First-principles data

When GeO2 (phase not stated) is measured, the density is 4.28 g/cm³. When GeO2 (rutile, P42/mnm) is measured, the band gap is 4.68 eV (10 K, optical absorption). When pyrite-type GeO<sub>2</sub> is calculated with hybrid DFT (HSE06), the calculated least direct gap is 3.19 eV, the density is 6.78 g/cm³ and the energy above competing phases is 249 meV/atom.

We ran DFT (r2SCAN) on MnVTe2 (space group P-3m1) and found that its energy of formation is -0.59 eV/atom.

When CoFeS2 (space group Pccm) is calculated with r2SCAN+rVV10, the density is 4.22 g/cm³, the energy above competing phases is 89 meV/atom, the cohesive energy is 4.45 eV/atom and the states at Fermi level is 0.23 per eV per atom.

We ran r2SCAN+rVV10 on AgSbP2S6 (space group P-31c) and found that its energy of formation is -0.29 eV/atom.

When cubic FeH<sub>6</sub>K<sub>2</sub>Mg (space group No. 225) is calculated with hybrid DFT (HSE06), the calculated band gap is 3.12 eV.

We ran r2SCAN+rVV10 on BaH3BO4 (space group P63) and found that its volume is 10.2 Å³/atom.

When cubic F<sub>2</sub>O<sub>3</sub>Si<sub>2</sub> (space group No. 199) is calculated with DFT (r2SCAN), the net moment is 0.00 μB/atom.

When monoclinic ClP<sub>8</sub> (space group No. 12) is calculated with r2SCAN+rVV10, the calculated least direct gap is 0.60 eV.

When orthorhombic CaF<sub>6</sub>Ge (space group No. 33) is calculated with hybrid DFT (HSE06), the calculated least direct gap is 8.75 eV and the density is 3.25 g/cm³.

We ran DFT (r2SCAN) on Cs2AgEuCl6 (space group Fm-3m) and found that its net moment is 0.60 μB/atom.

We ran DFT (r2SCAN) on trigonal O<sub>6</sub>Rh<sub>2</sub>Y (space group No. 162) and found that its density is 5.91 g/cm³, its energy above competing phases is 94 meV/atom and its cohesive energy is 5.21 eV/atom.

When tetragonal CdPd<sub>5</sub>Sb (space group No. 123) is calculated with DFT (r2SCAN), the density is 10.54 g/cm³, the energy above competing phases is 0 meV/atom, the cohesive energy is 3.85 eV/atom and the states at Fermi level is 0.28 per eV per atom.